[r2SCAN] Hf₂Ta₂C₃ [C2/m, monoclinic]: average volume per atom = 13.3 A^3/atom
[HSE06] LiYb₂Cl₅ [C2/c, monoclinic]: theoretical Eg = 3.89 eV
[G0W0@r2SCAN (with r2SCAN's spin-orbit coupling added)] Mg₂CdTeSe₂ [Cmc2₁, orthorhombic]: theoretical min. direct gap (G0W0, incl. SOC) = 3.28 eV, theoretical G₀W₀+SOC gap difference Eg(direct) − Eg(fundamental) = 0.00 eV
[r2SCAN] Cs₄K₂Au [I4/mmm, tetragonal]: average volume per atom = 93.7 A^3/atom
[PBEsol] ZrVP [Pnma, orthorhombic]: bulk modulus = 193 GPa
[r2SCAN+rVV10] SrCaSi [Pnma, orthorhombic]: average volume per atom = 29.9 A^3/atom [lab value: volume 30.63 Å³/atom (diffraction)]
[r2SCAN] Sm₈Pd₇CuSb₁₆ [I4̄m2, tetragonal], no spin: E_form = -0.90 eV/atom
[r2SCAN+rVV10] LiTaO2 [P63/mmc]: bulk modulus = 181 GPa
[r2SCAN+U] SrBiFeTiO₆ [P2₁, monoclinic]: theoretical Eg = 2.64 eV
[RPA, on RPBE's structures] Ni3Ge4 [C2/m], (001) surface, sites: 1: H adsorption energy (RPA) = -0.10 eV, O adsorption energy (RPA) = 0.18 eV, RPA adsorption energy of H relative to that of O = -0.29 eV
[band alignment in G0W0 (on r2SCAN's bands)] BaSrInNbO₆(100) surface [F4̄3m, cubic]: G₀W₀ ionisation potential (IP) = 6.37 eV, electron affinity χ of the lowest-energy surface from G_0W_0 = 0.72 eV
[r2SCAN] MnCu₅ [C2/m, monoclinic]: shear modulus = 56 GPa, E = 149 GPa